DFT results

* ScVTa2O8 (space group P2, no. 3): SCAN+rVV10 highest spin magnetic moment among all atomic sites 1.823 Bohr magnetons
* HfSn2PtSe8 (space group P3m1, no. 156): r²SCAN0 theoretical bandgap energy 1.49 eV
* HfW2AlC2 (space group P63/mmc, no. 194): PET-OMat-S (machine-learned potential) Voigt–Reuss–Hill shear modulus 134.1 GPa, E_Hill 336.5 GPa, elastic stiffness c11 384.2 GPa, elastic stiffness c12 143.7 GPa, elastic stiffness c13 158.9 GPa, elastic stiffness c33 364.4 GPa
* InYTe2 (space group P4/mmm, no. 123): PBEsol volume 27.8 Å^3/atom
* orthorhombic Bi2Se3: evGW0@r²SCAN theoretical lowest direct bandgap 1.462 eV [measured: Bi2Se3 (tetradymite type, R-3m): band gap 0.28 eV]
* NaTaF6 (space group Fm-3m), +1% biaxial strain in the (111) plane: PET-OMat-S+D3(BJ) (machine-learned potential) volume 18.7 Å^3/atom
* HfTiS3Se (space group Cm), +1.8% shear strain between [001] and [010]: r²SCAN+D3(BJ) theoretical bandgap energy 0.46 eV
* Ta3Co2Cu (space group P4/mmm): LDA density of electronic states g(E) within roughly 0.2 eV on either side of the Fermi level 0.942 states/eV per atom
* Zr3AlO (space group Cmcm), +1.5% biaxial strain in the (001) plane: LDA density of electronic states g(E) within roughly 0.2 eV on either side of the Fermi level 0.590 states/eV per atom
* Ta2Ni3 (space group P4/nmm, no. 129), +0.5% biaxial strain parallel to (001): r2SCAN lattice parameter along the a axis 3.161 Å, cell length c 13.56 Å, crystal density 13.18 g/cm3, average nearest-neighbor distance 2.583 Å, shortest Ni–neighbor distance in the first coordination shell 2.582 Å, distance from Ni to its farthest first-shell neighbor 2.618 Å
* Ba2Y2O5 (space group P4/mmm, no. 123): PBEsol formation energy -3.15 eV atom⁻¹
* perovskite-type NdRh3B: PBEsol crystal density 10.52 g/cm3, average nearest-neighbor distance 2.265 Å, lattice parameter along the a axis 4.183 Å, mean distance between the neodymium site and the 12 closest atoms 2.958 Å [measured: a = 4.21 Å (diffraction)]